DFT results

formula & symmetry & functional & remark & bulk over shear modulus & longitudinal sound speed [km/s] & transverse sound speed [km/s] & mean sound speed [km/s] & Debye temperature [K] & minimum lattice thermal conductivity [W/(m K)] & experimental value \\
\hline
GaCd$_{2}$CuTe$_{4}$ & I$\bar{4}$2m & r2SCAN+rVV10 & - & 2.63 & 3.54 & 1.78 & 2.00 & 190 & 0.40 & - \\
B$_{4}$C (tetraboron carbide) & Cm & r2SCAN & - & 1.16 & 14.4 & 9.14 & 10.0 & 1548 & 4.9 & B4C (R-3m): longitudinal speed of sound = 14080 m/s (ceramic, hot-pressed armor-grade), transverse speed of sound = 8.897 km/s (polycrystal, ultrasonic); B4C (rhombohedral, R-3m): Debye temperature = 1300 K \\
C$_{16}$H$_{12}$CuN$_{8}$ & C2/c & r2SCAN+rVV10 & - & 3.64 & 3.74 & 1.68 & 1.89 & 255 & 0.81 & - \\
Sn$_{2}$PdLa & P2$_{1}$/m & r2SCAN & metallic, and in good metals electrons carry most of the heat & 2.74 & 3.86 & 1.91 & 2.14 & 217 & 0.49 & - \\
Pd$_{2}$CoSc$_{4}$ & R$\bar{3}$m & r2SCAN & metallic, and in good metals electrons carry most of the heat & 2.30 & 5.09 & 2.67 & 2.98 & 332 & 0.81 & - \\
BiAg$_{3}$O$_{4}$ & P$\bar{4}$3n & r2SCAN & metallic, and in good metals electrons carry most of the heat & 10.8 & 3.88 & 1.11 & 1.27 & 155 & 0.57 & - \\
PbBi6O4(PO4)4 & P-1 & r2SCAN & - & 1.79 & 3.98 & 2.25 & 2.50 & 311 & 0.82 & - \\
Ru$_{3}$MoTi$_{4}$ & P4/mmm & r2SCAN & metallic, and in good metals electrons carry most of the heat & 2.34 & 6.38 & 3.33 & 3.72 & 452 & 1.2 & - \\
Au$_{2}$Pd$_{3}$La & P6/mmm & r2SCAN & metallic, and in good metals electrons carry most of the heat & 2.70 & 4.06 & 2.02 & 2.27 & 251 & 0.62 & - \\
SrSb$_{2}$B$_{4}$O$_{12}$ & C2/c & r2SCAN & - & 2.33 & 5.57 & 2.91 & 3.25 & 428 & 1.2 & - \\
ZnPtCoZr & F$\bar{4}$3m & r2SCAN & metallic, and in good metals electrons carry most of the heat & 3.00 & 4.65 & 2.23 & 2.51 & 300 & 0.82 & - \\
FeZrScSi$_{2}$ & C2/m & r2SCAN & metallic, and in good metals electrons carry most of the heat & 1.43 & 6.97 & 4.20 & 4.64 & 545 & 1.3 & - \\
Sc5PSe4 & I4/m & r2SCAN & metallic, and in good metals electrons carry most of the heat & 1.68 & 5.66 & 3.26 & 3.62 & 396 & 0.91 & - \\
Mg$_{8}$ScY$_{2}$ & C2/m & r2SCAN & metallic, and in good metals electrons carry most of the heat & 2.09 & 5.20 & 2.81 & 3.14 & 322 & 0.71 & - \\
Co$_{5}$V$_{4}$Sb$_{5}$ & I$\bar{4}$ & r2SCAN & - & 2.05 & 5.65 & 3.07 & 3.43 & 399 & 1.0 & - \\
AgSbP$_{2}$S$_{6}$ & P$\bar{1}$ & r2SCAN+rVV10 & - & 1.50 & 3.37 & 2.01 & 2.22 & 235 & 0.52 & - \\
Cu$_{2}$Ni$_{3}$ & R$\bar{3}$m & r2SCAN & metallic, and in good metals electrons carry most of the heat & 2.31 & 5.75 & 3.01 & 3.37 & 453 & 1.3 & - \\
AlRuW & Cmcm & r2SCAN & metallic, and in good metals electrons carry most of the heat & 1.83 & 5.94 & 3.34 & 3.72 & 456 & 1.2 & - \\
Pt$_{2}$Sr$_{13}$ & P$\bar{1}$ & r2SCAN & metallic, and in good metals electrons carry most of the heat & 1.65 & 2.74 & 1.59 & 1.76 & 143 & 0.24 & - \\
VO$_{2}$ (vanadium(IV) oxide) & Pca2$_{1}$ & r2SCAN+U & - & 2.25 & 8.90 & 4.70 & 5.26 & 732 & 2.2 & VO2 (phase not stated): Debye temperature = 700 K (powder, calorimetric, insulating phase, evaluated at 150 K) \\
Ga$_{2}$La$_{4}$N & C2/m & r2SCAN & metallic, and in good metals electrons carry most of the heat & 2.14 & 3.68 & 1.98 & 2.21 & 220 & 0.48 & - \\
La$_{6}$SiAs$_{2}$S$_{3}$ & C2/m & r2SCAN+rVV10 & metallic, and in good metals electrons carry most of the heat & 1.71 & 4.90 & 2.81 & 3.12 & 307 & 0.64 & - \\
Al$_{3}$CuPt$_{4}$Ca$_{2}$ & P$\bar{4}$m2 & r2SCAN & metallic, and in good metals electrons carry most of the heat & 3.22 & 4.29 & 2.01 & 2.26 & 256 & 0.67 & - \\
Ru$_{4}$MgSr$_{10}$O$_{20}$ & I4/m & r2SCAN & - & 1.78 & 6.45 & 3.65 & 4.06 & 506 & 1.3 & - \\
Fe$_{2}$YGeSi & I4mm & r2SCAN & metallic, and in good metals electrons carry most of the heat & 1.81 & 5.81 & 3.28 & 3.65 & 430 & 1.1 & - \\
TiCrLaCaO$_{6}$ & Pc & r2SCAN+U & - & 1.85 & 7.79 & 4.37 & 4.86 & 641 & 1.8 & - \\
Ca2NiIr3Ge4 & P-4m2 & r2SCAN & metallic, and in good metals electrons carry most of the heat & 4.38 & 4.29 & 1.79 & 2.03 & 232 & 0.65 & - \\
Rh$_{4}$Mg$_{3}$Ge & R$\bar{3}$m & r2SCAN & metallic, and in good metals electrons carry most of the heat & 1.83 & 5.70 & 3.21 & 3.57 & 438 & 1.1 & - \\
TlC$_{3}$H$_{2}$Se & P$\bar{1}$ & r2SCAN & - & 2.06 & 2.40 & 1.30 & 1.46 & 173 & 0.44 & - \\
In$_{5}$Cu$_{2}$Ti$_{4}$ & P2/m & r2SCAN & metallic, and in good metals electrons carry most of the heat & 1.62 & 4.97 & 2.89 & 3.21 & 362 & 0.86 & - \\
CrGaAg$_{2}$O$_{4}$ & P$\bar{3}$m1 & r2SCAN+U & - & 3.33 & 5.69 & 2.63 & 2.97 & 386 & 1.2 & - \\
Zn$_{15}$Pt$_{2}$La$_{2}$ & R$\bar{3}$m & r2SCAN & metallic, and in good metals electrons carry most of the heat & 2.08 & 4.20 & 2.28 & 2.54 & 298 & 0.76 & - \\